Simulation summary

1. In3Pd4Cs2 (P-3m1): r2SCAN+rVV10 ΔEf -0.38 eV per atom
2. KRbGe2O3 (R-3m): r2SCAN ΔEf -1.58 eV per atom
3. Sn2ThO4 (I4/mmm): r2SCAN+rVV10 ΔEf -2.58 eV per atom
4. GdSeI (Pmmn): r2SCAN+rVV10 ΔEf -1.91 eV per atom
5. LaRhGe (Pnma): PBEsol ΔEf -0.92 eV per atom
6. MgNaH3 (R-3): r2SCAN ΔEf -0.28 eV per atom [observed: MgNaH3 (Pnma): formation enthalpy = -145 kJ/mol (from hydrogen's equilibrium pressures)]
7. Al2Th (Fd-3m): r2SCAN ΔEf -0.44 eV per atom [observed: Al2Th (P6/mmm): formation enthalpy = -140 kJ/mol (298 K, direct synthesis calorimetry)]
8. OsPaSi3 (I4mm): r2SCAN ΔEf -0.56 eV per atom
9. Ni2MgEr2 (P4/mbm): r2SCAN ΔEf -0.37 eV per atom
10. InCu (P6/mmm): r2SCAN ΔEf -0.06 eV per atom
11. CdI (P2_1/m): r2SCAN+D4 ΔEf -0.49 eV per atom
12. LaCBr (C2/m): r2SCAN+rVV10 ΔEf -1.32 eV per atom
13. RbLiIn2O4 (R3m): r2SCAN ΔEf -1.82 eV per atom
14. CaTl2O4 (Fd-3m): r2SCAN ΔEf -1.47 eV per atom
15. Eu2PBr (R-3m): r2SCAN+rVV10 ΔEf -1.83 eV per atom
16. AgBaGe (P6_3/mmc): PBE ΔEf -0.41 eV per atom
17. NiAs-type ScTe (P6_3/mmc): r2SCAN+rVV10 ΔEf -1.36 eV per atom
18. Rh4Co2AsP2 (I4mm): r2SCAN ΔEf -0.55 eV per atom
19. PtAcSb (F-43m): r2SCAN ΔEf -1.17 eV per atom
20. defect chalcopyrite Al2CdS4: HSE06+D3 ΔEf -1.11 eV per atom
21. PbHgCl6 (C2): r2SCAN+rVV10 ΔEf -0.86 eV per atom
22. KLaBe3O5 (P3): r2SCAN+rVV10 ΔEf -2.87 eV per atom
23. LaAc2O3Br3 (C2/m): r2SCAN ΔEf -3.30 eV per atom
24. Re3LaB2 (P6/mmm): PBE ΔEf -0.06 eV per atom